First-principles data

Q: What does r2SCAN+U give for CuFeI4 (I-4)?
A: The calculated energy band gap is 0.90 eV.

Q: What does DFT-r2SCAN give for Y3NiPd2Tl3 (P-62m)?
A: The E_form is -0.62 eV atom⁻¹.

Task: estimate the r2SCAN+U fit to orders, Monte Carlo result for Ni6MnO7 (R-3m) (transition: Néel).
Answer: Néel temperature from energy mapping 322 K

Task: estimate the DFT-PBEsol result for KTbO2 (R-3m).
Answer: mean linear thermal expansion coefficient at room temperature (full QHA, PBEsol) 14.6 ×10⁻⁶ K⁻¹ and degree of cancellation of the positive part of the thermal expansion by negative-γ phonon modes at room temperature with the PBEsol functional 0.0 %

Task: estimate the DFT-r2SCAN result for TlMnBr4 (R-3).
Answer: E_form -0.95 eV atom⁻¹

Task: estimate the r2SCAN+U result for SrBeWO5 (C2/c).
Answer: ρ 6.21 g cm⁻³ and energy relative to competing phases 133 meV atom⁻¹

Task: estimate the DFT-r2SCAN result for beryllium molybdate (P3_121).
Answer: E_form -2.37 eV atom⁻¹

Task: estimate the DFT-r2SCAN result for Ba3Ge2O7 (C2).
Answer: cell volume per atom 16.9 Å3/atom

As measured, LaCoO3 (C2/c) has a volume of 11.11 Å³/atom (diffraction).
Task: estimate the r2SCAN+U result for LaCoO3 (C2/c).
Answer: cell volume per atom 11.2 Å3/atom

Q: What does r2SCAN+U give for cobalt pyroborate (P-1)?
A: The maximum on-site magnetic moment is 2.62 μB, the magnetization is 0.00 T and the energetic preference for ferromagnetism over the lowest-lying alternative ordering is -4 meV per magnetic atom.

Q: What does DFT-r2SCAN give for ThMnCoGe2 (I-4m2)?
A: The ρ is 9.19 g cm⁻³, the energy of cohesion is 4.87 eV atom⁻¹ and the N(EF) is 0.336 per eV per atom.

Q: What does DFT-r2SCAN give for Li3TbHg4 (Im-3m) (remark: 4f moments left out)?
A: The magnetic moment is 0.00 μB/atom.

Task: estimate the r2SCANh result for Ba2PdO3 (Immm).
Answer: magnetic moment 0.00 μB/atom

Task: estimate the DFT-PBE result for LiMgSn (P-6m2).
Answer: cell volume per atom 23.4 Å3/atom

Task: estimate the DFT-PBE result for Cs2Sn2O3 (R-3m).
Answer: E_form -1.40 eV atom⁻¹

In the lab, Li2VSiO5 (P4/nmm) shows a volume of 9.98 Å³/atom (293 K, diffraction).
Task: estimate the DFT-r2SCAN result for Li2VSiO5 (P4/nmm).
Answer: cell volume per atom 9.9 Å3/atom